* InSbTe3, sheet: PBE mean distance to the closest neighbouring atom 2.994 Å, vertical distance between the top and bottom atoms 7.303 Å, a-axis lattice constant 4.291 Å, b lattice parameter 7.422 Å, mean bond length between the In site and its 6 nearest neighbours 3.062 Å
* α-LiFeO2-type LiInO2, (001) biaxial strain, ε = +3.6%: HSE06@PBE calculated Eg^dir 3.818 eV
* NbWAs2P2 (space group Cm), -3% uniaxial strain along [001]: r2SCAN a-axis lattice constant 8.939 Å, b lattice parameter 3.368 Å, c lattice constant 7.391 Å, volumetric mass density 8.224 g/cm³, mean distance to the closest neighbouring atom 2.516 Å, smallest first-neighbour distance of niobium 2.594 Å
* Pb1 Se1 Te1 Zn1 (space group R3m, #160): vdW-DF V/N 32.4 Å³/atom
* La2PbTiO6 (lanthanum lead titanium oxide) (space group R-3, #148), (0001) biaxial strain, ε = +3.6%: PBE calculated Eg^dir 2.117 eV
* epsilon-Cu3Sn (space group Pmmn, #59): r2SCAN+D3(BJ) N(E) within ~0.2 eV of EF 0.254 states/eV per atom
* BaSrTi2O6 (barium strontium titanium oxide) (space group P4/mmm, #123): PBE (remark: doubtful: it includes the strain energy of another functional's geometry) E_form -3.09 eV/atom
* Ge1 O8 Ti3 (space group Pmmm, #47), at the lattice parameters of HfTi3O8: revPBE reciprocal of the direction-averaged inverse hole effective mass 2.117 m₀
* SrTiO3 (space group Imma): r2SCAN (remark: doubtful) reciprocal of the direction-averaged inverse hole effective mass 1.268 m₀
* VTiGe2 (vanadium titanium germanide) (space group Cmmm, #65): PET-OMAD-S (machine-learned potential) (remark: without LO-TO splitting) highest optical phonon frequency at Γ 313 cm^-1
* Mn-Fe-Ni compound MnFeNi2 (space group P4/mmm, #123): PBEsol (remark: not the ground state) E_form 0.02 eV/atom
* CdMgTe2 (space group P4/mmm): PBEsol volumetric mass density 6.124 g/cm³, mean distance to the closest neighbouring atom 2.982 Å, a-axis lattice constant 4.217 Å, c lattice constant 5.976 Å, mean bond length between the Mg site and its 6 nearest neighbours 2.984 Å
* hexagonal diamond Si, +1% (10-10) biaxial strain, out-of-plane dimension fixed: LDA (remark: doubtful: the gap is so narrow that the bands may be inverted) reciprocal of the direction-averaged inverse hole effective mass 0.263 m₀ [expt.: unstrained Si (Fd-3m): hole mass 0.52 m_e]
* Y2AgGa (space group P4/mmm), at 6 GPa: LAK N(E) within ~0.2 eV of EF 0.545 states/eV per atom, mean Fermi velocity ⟨vF⟩ 4.223 10⁵ m/s
* CoCO3 (space group R-3c): r2SCAN maximum spin magnetic moment on a single atom 2.585 μB
* Ba-Co-Pt-Sn compound BaCoPtSn2 (space group P4/nmm, #129): PBE maximum spin magnetic moment on a single atom 0.770 μB
* Pb3SnTi2O9 (lead tin titanium oxide) (space group P-3m1, #164): vdW-DF-cx V/N 12.8 Å³/atom
* MoSn3S8 (molybdenum tin sulfide) (space group R-3m, #166), (11-20) biaxial strain, ε = -2.4%: PBE N(E) within ~0.4 eV of EF 0.360 states/eV per atom, spin polarisation of the electronic states near the Fermi level 42.61 %, maximum spin magnetic moment on a single atom 1.250 μB, E_strained − E_unstrained 7.668 meV per atom, average in-plane stress (tensile positive) -1.977 GPa
* Cd1 H2 O2 (space group P-3m1, #164), (0001) biaxial strain, ε = -2.4%: PBEsol+D3(BJ) ⟨ε∞⟩ 3.637, zero-frequency electronic refractive index (directional average) 1.907, birefringence (ne − no) -0.189 [expt.: unstrained Cd1 H2 O2 (P-3m1): refractive index 1.802 (at 589 nm, middle principal value)]
* Pd-Ni-Cu-Sn compound PdNi6Cu2Sn3 (space group P-3m1, #164), under 4.5 GPa: PET-MAD-S 1.6 (machine-learned potential) V/N 12.9 Å³/atom
* TiMoN (space group I41md), -0.8% biaxial strain in the (001) plane: PBE V/N 12.2 Å³/atom
* InSbSeTe2, sheet, +1.5% biaxial strain in its plane: PW91 electron effective mass 0.31 m₀
* CsNiCl3-type CsCdBr3, [11-20], [1-100] shear strain component = +1.8%: CHGNet 0.3.0 (machine-learned potential) E_strained − E_unstrained 0.124 meV per atom, tangential stress 0.061 GPa
* Ag2 C1 O3 (space group C2/m, #12): r2SCAN calculated E_gap 0.74 eV [expt.: Ag2 C1 O3 (monoclinic, P21/m): band gap 2.5 eV]
* ScGa2AlO6 (space group Cm), at 2.5 GPa: GLLB-SC electron effective mass 0.39 m₀
* TiS2 (titanium sulfide) (space group P6_3/mmc, #194): rVV10 frequency of the lowest Γ-point optical mode (negative values denote imaginary frequencies) 24.47 cm^-1
* cubic CsO4Cl (space group F-43m): PBE calculated Eg^dir 5.337 eV
* ordered Al0.8Ga0.2N (space group R3m, #160), (0001) biaxial strain, ε = +1.6%: r2SCAN calculated E_gap 3.56 eV
* Ta2O5 (tantalum oxide) (space group Pmmn, #59): LDA V/N 13.5 Å³/atom [expt.: Ta2O5 (Pmmm): volume 12.73 Å³/atom (diffraction)]
* Cu2NiO2F (space group P-3m1): PBE+U net magnetization 0.17 Bohr magnetons per atom
* Pt-Au-Ag compound Pt2AuAg (space group P2/m, #10), (001) biaxial strain, ε = -0.75%: PBEsol N(E) within ~0.2 eV of EF 0.471 states/eV per atom, E_strained − E_unstrained 1.995 meV per atom, average in-plane stress (tensile positive) -2.839 GPa
* Pt1 S2 Se2 Sn1 (space group Pm, #6), under 8 GPa: PBE+D3(BJ) (remark: without LO-TO splitting) highest optical phonon frequency at Γ 337 cm^-1